Simulation summary

PBEsol gives a neutral Sn vacancy in La5Sn2O12 in C2/m (38-atom cell) a mean outward displacement of first-shell atoms from the defect site of 0.571 Å and a maximum atomic displacement in the host lattice of 2.173 Å.
PBEsol predicts that a (110) film of Ti2VSn (about 12 Å thick (on the ordered crystal's own axes), with Ge for the outermost Sn) has a net spin moment of 0.27 Bohr magnetons per atom.
r2SCAN predicts that neutral V_Hf in cubic HfTiFeIr in F-43m (32-atom supercell) (remark: doubtful) has a mean density of states in a window of roughly ±0.4 eV centred on E_F of 0.581 states/eV per atom, an electron spin polarization in an energy window around E_F of 4.88 % and a largest local magnetic moment (spin contribution) of 2.453 μ_B.
BEEF-vdW predicts that monoclinic Pt6NbAl8 in Cm (intermediate defect pair) has a mean density of states in a window of roughly ±0.4 eV centred on E_F of 0.325 states/eV per atom.
r²SCAN+D3(BJ) predicts that the (100) surface of ScPd5Ag2 in I4/mmm (6.0 Å film) (remark: doubtful) has a mean density of states in a window of roughly ±0.2 eV centred on E_F of 0.434 states/eV per atom.
HSE12 gives the (100) orthorhombic Pd3Bi surface in Pmma (21.1 Å thin film) (remark: doubtful: it includes the strain energy of another functional's geometry) a surface energy σ of 0.93 J/m2.
HSE06 gives cubic Ba2LaFeO6 in Fm-3m (remark: not the ground state) a Hill-averaged Poisson ratio of 0.312, a longitudinal wave speed c_L in a polycrystal of 5.723 km s⁻¹, an aggregate shear-wave velocity V_S of 2.993 km s⁻¹ and a Debye temperature from elastic constants of 407.0 K.
PBEsol predicts that hexagonal VMoSi in P-62m has a mean density of states in a window of roughly ±0.2 eV centred on E_F of 0.535 states/eV per atom, a Hill-averaged shear modulus G_H of 103.8 GPa, a Hill-averaged Young's modulus of 270.9 GPa, a C11 of 359.5 GPa, a C12 of 167.4 GPa and a C13 of 178.5 GPa.
HSE06 gives the (010) monoclinic ScWN3 surface in P2_1/m (5.2 Å thin film) an average nearest-neighbor distance ⟨d_NN⟩ of 1.884 Å, a slab thickness between the outermost nuclei of 3.775 Å and a minimum distance between any two atoms of 1.711 Å.
HSE06 predicts that orthorhombic SrSc2O4 in Cmcm has a calculated largest spacing between adjacent energy levels near the Fermi level of 4.492 eV and a calculated energy separation between the highest filled and lowest empty states of 4.492 eV.
r2SCAN predicts that Li_Hg in orthorhombic Cd2Hg2ZnS5 in F222 (substitution level 1/6) has a calculated largest spacing between adjacent energy levels near the Fermi level of 1.191 eV and a calculated energy separation between the highest filled and lowest empty states of 0.000 eV.
v2-sregTM gives the (110) surface of In3Ga2Te5 in I4/mmm (9.1 Å film) (remark: doubtful) a mean density of states in a window of roughly ±0.2 eV centred on E_F of 0.420 states/eV per atom.
r2SCAN gives the (100) orthorhombic Ir2Si surface in Pnma (5.3 Å thin film) (remark: doubtful) a mean density of states in a window of roughly ±0.2 eV centred on E_F of 0.746 states/eV per atom.
SevenNet-0 (machine-learned potential) predicts that the (010) surface of YSc2PtGa3Ge2 in Amm2 (11.9 Å film) has a surface energy σ of 0.95 J/m2.
HSE06 gives the (11-20) hexagonal Mg2NiSi surface in P6_3/mmc (8.2 Å thin film) a calculated band-gap energy of 0.00 eV.
HSE06 predicts that Heusler TiCo2Al (remark: doubtful) has a mean density of states in a window of roughly ±0.4 eV centred on E_F of 0.244 states/eV per atom, an electron spin polarization in an energy window around E_F of 69.86 % and a largest local magnetic moment (spin contribution) of 1.087 μ_B. Experiment gives TiCo2Al (Fm-3m) an ordered moment of 0.35 μB (for Co).
optB88-vdW gives orthorhombic Nb3AgHg in Fmm2 (remark: doubtful: it includes the strain energy of another functional's geometry) an energy relative to the composition-weighted average of Nb3Ag2 and Nb3Hg2 in their I4/mmm forms of -20.48 meV/atom.
PBEsol gives orthorhombic Cs2HgTe2 in Ibam (remark: doubtful) a conduction-band effective mass of 0.24 m₀.
r²SCAN+SOC gives Bi substituting for Mo in Mo3Ir in Pm-3n (1 in 24) (remark: doubtful: it includes the strain energy of another functional's geometry) a substitution energy E_sub of 2.93 eV.
PET-OMAD-S (machine-learned potential) gives Ga_Hg (next to 4 Te) in triclinic Hg2Zn5Se2Te5 in P1 (substitution level 1/4) a substitution energy E_sub of -0.20 eV.
MACE-MPA-0 (machine-learned potential) predicts that TiIrCoAl in P4mm has a formation enthalpy of -0.74 eV per atom.
PET-MAD-S 1.6 (machine-learned potential) gives Cd_Mg in rhombohedral BaMgPdZn in R3m (substitution level 1/8) a substitution energy E_sub of 0.03 eV.
PBEsol predicts that monoclinic FeCr2S4 in C2/m has a lattice parameter along the a axis of 11.43 Å, a lattice parameter b of 3.101 Å, a lattice parameter c of 5.627 Å, a ρ of 5.299 g cm⁻³, an average nearest-neighbor distance ⟨d_NN⟩ of 2.229 Å and an angle between the a and c axes of the conventional cell of 115.2 degrees. Experimentally, FeCr2S4 (C2/m) has a = 12.84, b = 3.44, c = 5.94 Å (X-ray diffraction, on the paper's own axes) and a density of 4.19 g/cm³ (Cr3S4 type).
LDA predicts that the (0001) rhombohedral Rh3Al4 surface in R-3m (13.4 Å thin film) (remark: doubtful: it includes the strain energy of another functional's geometry) has a surface energy σ of 1.68 J/m2.
PBEsol gives a neutral Si vacancy (5-fold site) in Ca2MgPt4Si3 in P-4m2 (30-atom cell, from the pure elements) a ΔE_f of 2.33 eV.
r2SCAN gives Sn_Si in trigonal La3PdAl3Si2 in P31m (substitution level 1/12) a lattice parameter along the a axis of 7.256 Å, a lattice parameter c of 4.455 Å, a mean dopant–neighbour distance over the 9 closest atoms of 3.130 Å and a relative change in volume per atom of 1.057 %.
LDA predicts that the (101) surface of Co2TlSe2 in I4/mmm (3.6 Å film) (remark: doubtful) has a largest local magnetic moment (spin contribution) of 0.001 μ_B.
r2SCAN predicts that neutral Te_Mo (site 2 of 2) in triclinic WMo2VTe8 in P1 (relative to the pure elements, supercell of 24 atoms) (remark: doubtful: it includes the strain energy of another functional's geometry) has a ΔE_f of 2.77 eV.
PBEsol gives the (100) monoclinic Mn3Pd7 surface in C2/m (6.8 Å thin film) (remark: not the ground state) a mean density of states in a window of roughly ±0.2 eV centred on E_F of 0.823 states/eV per atom, an electron spin polarization in an energy window around E_F of -13.78 % and a largest local magnetic moment (spin contribution) of 4.140 μ_B.
HSE06 predicts that the (11-20) trigonal In2Al2AsSb3 surface in P3m1 (6.6 Å thin film) has an E_vac − E_CBM of 4.18 eV.
r2SCAN gives monoclinic Sc2ZrS in C2/m a compression modulus of 77 GPa.
r²SCAN+SOC gives neutral S_Te (site 1 of 5) in monoclinic Ge7S2Te5 in Cm (relative to the pure elements, supercell of 56 atoms) (remark: doubtful: it includes the strain energy of another functional's geometry) a ΔE_f of -0.22 eV.